First-principles data

r2SCAN+rVV10 gives Br6 Ga1 In2 Y1 [No. 146] a theoretical smallest direct gap of 3.06 eV.

r2SCAN+rVV10 predicts that C22H30N2O12 [No. 2] has a theoretical smallest direct gap of 3.04 eV.

r2SCAN+rVV10 gives Cs1 La1 Se4 [No. 125] a theoretical smallest direct gap of 1.68 eV.

HSE06 predicts that As1 Ba4 H5 [No. 12] has a theoretical smallest direct gap of 2.18 eV and a theoretical Eg (with SOC) of 1.82 eV.

HSE06 gives Ge2 S6 Sn1 Sr1 [No. 15] a theoretical smallest direct gap of 2.14 eV, a theoretical Eg (with SOC) of 2.05 eV and a theoretical smallest same-k valence-to-conduction gap with SOC of 2.13 eV.

HSE06 predicts that α-BiBr [No. 12] has a theoretical smallest direct gap of 1.01 eV and a theoretical Eg (with SOC) of 0.00 eV. Experimentally, it has a band gap of 0.26 eV (4.2 K, scanning tunnelling spectroscopy away from step edges).

HSE06 gives Ca2 Ce1 Li1 Te4 [No. 10] a theoretical smallest direct gap of 1.51 eV.

HSE06 predicts that C16H14K2N6O5 [No. 5] has a theoretical smallest direct gap of 4.35 eV and a theoretical Eg (with SOC) of 4.10 eV.

HSE06 gives Ca1 Cr1 O3 [No. 62] a theoretical smallest direct gap of 2.34 eV.

HSE06 gives alpha-Li3AlF6 a theoretical smallest direct gap of 10.70 eV and a theoretical Eg (with SOC) of 10.70 eV.

HSE06 gives Cs3 Pu1 S8 Sm3 [No. 166] (remark: 4f levels left out) a theoretical smallest direct gap of 2.09 eV.

HSE06 gives Br3 Cl1 Ru1 [No. 63] a theoretical smallest direct gap of 1.85 eV.